Within DFT (PBEsol), alpha-cristobalite silica (space group P4<sub>1</sub>2<sub>1</sub>2, tetragonal) is found to have a wavenumber of the lowest-lying optical phonon at the Brillouin zone centre (negative if imaginary) of 45.06 cm^-1 and an average ε<sub>∞</sub> of 2.253. Measurements on SiO2 (P41212) find an electronic permittivity of 2.2 (along c). C<sub>2</sub>SiZr (space group P6<sub>3</sub>mc, hexagonal) was studied in PET-OMAD-S (machine-learned potential), where its wavenumber of the lowest-lying optical phonon at the Brillouin zone centre (negative if imaginary) equals 55.53 cm^-1. A-lanthana (uniaxial strain ε = -0.75% along [1-100]) was studied in DFT (PBEsol), where its wavenumber of the lowest-lying optical phonon at the Brillouin zone centre (negative if imaginary) equals 103.7 cm^-1. Within DFT (PBE), a two-dimensional structure of Sb<sub>2</sub>SeTe<sub>2</sub> (-0.5% equibiaxial in-plane strain) is found to have a wavenumber of the lowest-lying optical phonon at the Brillouin zone centre (negative if imaginary) of 46.60 cm^-1. Mg2OsH6 (space group Fm-3m) (-1% biaxial strain in the (111) plane) was studied in SevenNet-0 (machine-learned potential), where its wavenumber of the lowest-lying optical phonon at the Brillouin zone centre (negative if imaginary) equals 124.3 cm^-1. Within vdW-DF-C09, nickel(II) bromide (space group R-3m, rhombohedral) ((0001)-plane biaxial strain: +2.4%, cell clamped out of plane) is found to have a wavenumber of the lowest-lying optical phonon at the Brillouin zone centre (negative if imaginary) of 108.4 cm^-1. Within DFT (PBEsol), AsGaIn<sub>2</sub>N<sub>2</sub> (space group Imm2, orthorhombic) is found to have a wavenumber of the lowest-lying optical phonon at the Brillouin zone centre (negative if imaginary) of 65.06 cm^-1. potassium magnesium scandium nitride (KMgScN<sub>2</sub>) (space group P-4m2, tetragonal) (uniaxial strain ε = +2.4% along [001]) was studied in PBE+rVV10L, where its wavenumber of the lowest-lying optical phonon at the Brillouin zone centre (negative if imaginary) equals 48.68 cm^-1.